DFT (LDA) run on CaMoS2Cl in I-4m2, No. 119, (100) face, d_slab = 5.7 Å finished: E_surf = 0.70 J m⁻²
DFT-PBEsol run on MnCoP in Pnma finished: volume per atom = 10.8 Å³/atom; vs measured: volume 11.64 Å³/atom (diffraction)
HSE06@PBE run on cristobalite SiO2 in P4_12_12, No. 92, (001) face, d_slab = 5.2 Å finished: computed bandgap energy = 5.16 eV; vs measured: bulk SiO2 (phase not stated): band gap 9.0 eV (indirect)
PBE+D3(BJ) run on Ta2WMoS8 in Pmm2, No. 25, neutral S vacancy (next to 2 Mo and 1 Ta), supercell size: 24 atoms finished: average displacement of first-nearest-neighbor atoms away from the defect site = -0.013 Å, maximum host-atom displacement = 0.048 Å
HSE06@PBE run on MgCdSe2 in P3m1, No. 156, (11-20) face, d_slab = 8.5 Å finished: computed smallest valence-to-conduction band gap at the same k-point = 2.887 eV
DFT-PBEsol run on YSc5N6 in P-3m1, No. 164, neutral Li interstitial, vs. pure elements, 36 atoms/cell finished: formation energy E_f = 2.12 eV
PBE0 run on GaAl4P5 in Cm finished: computed maximum gap around the Fermi energy = 2.984 eV, computed HOMO-LUMO gap = 2.984 eV
MACE-MPA-0 (machine-learned potential) run on CdZnO2 in Cmmm, No. 65 finished: shear modulus (VRH average) = 23.65 GPa, E_Hill = 65.82 GPa, VRH Poisson's ratio = 0.392, vL (polycrystal) = 4.832 km s⁻¹, shear sound speed (polycrystalline) = 2.040 km s⁻¹, Debye temperature from elastic constants = 276.5 K
DFT-PBEsol run on scrutinyite (PbO2), (100) face, d_slab = 10.1 Å finished: electron affinity χ = 7.55 eV
DFT (LDA) run on cubic BaZrO3 in Pm-3m, No. 221, Zr-site Nb, 14.3% Nb doping finished: lattice constant a = 4.138 Å, average distance from the dopant site to its 6 nearest neighbors = 2.007 Å, atomic volume change ΔΩ/Ω0 = -1.080 %
DFT-PBEsol run on Ca2Ta2O7 in Fd-3m finished: E_f = -3.13 eV per atom
r²SCAN+SOC run on Au2Al, (001)-oriented film, thickness ≈ 9 Å, Hg substituted for the outermost Au finished: density of states N(E) averaged over approximately EF ± 0.2 eV = 0.372 states/eV per atom
r²SCAN0 run on CsNaH2O2 in Pm finished: computed maximum gap around the Fermi energy = 5.016 eV, computed HOMO-LUMO gap = 5.016 eV
HSE06@PBE run on SnSeS in Imma, No. 74, (110) face, d_slab = 8.0 Å finished: computed smallest valence-to-conduction band gap at the same k-point = 1.487 eV
PBE+D3(BJ) run on SnPtSe4 in C2/m finished: mean interlayer d-spacing = 5.485 Å
DFT (LDA) run on W2SSe3 in P3m1, No. 156, S-site Bi, on 1 of 4 sublattice sites finished: computed maximum gap around the Fermi energy = 0.726 eV, computed HOMO-LUMO gap = 0.000 eV
PW91 run on ScInAlAs3 in P3m1, neutral Al-on-As antisite (next to 3 In and 3 Sc), 24-atom cell finished: density of states N(E) averaged over approximately EF ± 0.4 eV = 0.330 states/eV per atom
DFT-PBEsol run on CaCd2Sb2 in C2/m, No. 12 finished: volume per atom = 27.9 Å³/atom; vs measured: CaCd2Sb2 (P-3m1): volume 28.44 Å³/atom (diffraction)
DFT-PBEsol run on NbMo5 in Cmmm, No. 65, (010) face, d_slab = 4.5 Å finished: density of states N(E) averaged over approximately EF ± 0.2 eV = 1.040 states/eV per atom
DFT-PBEsol run on Si2GeN4 in Imma finished: Si–neighbour distance averaged over the 4 closest atoms = 1.846 Å
DFT-PBE run on LaAu in Cmcm, No. 63, (010) face, d_slab = 11.4 Å (remark: doubtful: it includes the strain energy of another functional's geometry) finished: E_surf = 0.90 J m⁻²
r²SCAN+rVV10 run on CdCl2-type CoCl2, 2D sheet, 1-layer slab finished: electron affinity χ = 5.34 eV
DFT-HSE06 run on InGaAlAs3 in P3m1, (11-20) surface, 4.2 Å film finished: computed bandgap energy = 2.38 eV
DFT-PBEsol run on Ni2Cu3 in Immm, (001) surface, 12.7 Å film (remark: doubtful) finished: E_vac − EF = 4.08 eV
SevenNet-l3i5 (machine-learned potential) run on Mg4Zn3O7 in Cm, No. 8, neutral Zn vacancy (site 3 of 3), vs. pure elements, 28 atoms/cell finished: formation energy E_f = 4.17 eV
MACE-MPA-0 (machine-learned potential) run on CsCl-type ScAg finished: E_f = -0.29 eV per atom; vs measured: formation enthalpy -52.5 kJ/mol, or -0.272 eV/atom
DFT-PBE run on Sn2Si2S2Te3Se3, 2D sheet (remark: doubtful: it includes the strain energy of another functional's geometry) finished: alloy formation energy referenced to the corresponding SnSiSSe3 and SnSiSTe3 sheets = 8.361 meV per atom
DFT-PBE run on Sc2In2AlGaN6 in Pmm2, No. 25, In-site Hg (site 2 of 2), on 1 of 4 sublattice sites (remark: doubtful: the moment doesn't fit the electron count, so bands are partly filled on this k-mesh) finished: net spin magnetisation per cell = 0.540 Bohr magnetons, largest on-site spin moment = 0.055 Bohr magnetons
PBE+D3(BJ) run on BiSbSeTe2 in R3m, No. 160, 2D sheet, 3-layer stack (remark: doubtful: the gap is so narrow that the bands may be inverted) finished: mh* (harmonic average over directions) = 0.199 mₑ
DFT-PBEsol run on Ga5AsSb4 in Cm, No. 8 finished: shear modulus (VRH average) = 32.44 GPa, E_Hill = 81.14 GPa, VRH Poisson's ratio = 0.251, HV (empirical estimate) = 4.899 GPa, vL (polycrystal) = 4.195 km s⁻¹, shear sound speed (polycrystalline) = 2.421 km s⁻¹
DFT-PBE run on Na4PdPtAs4 in C2/m, (100) surface, 20.4 Å film finished: E_vac − EF = 2.34 eV
DFT-PBEsol run on TaWO4 in Cmmm, No. 65, (100) face, d_slab = 14.0 Å finished: E_vac − EF = 4.50 eV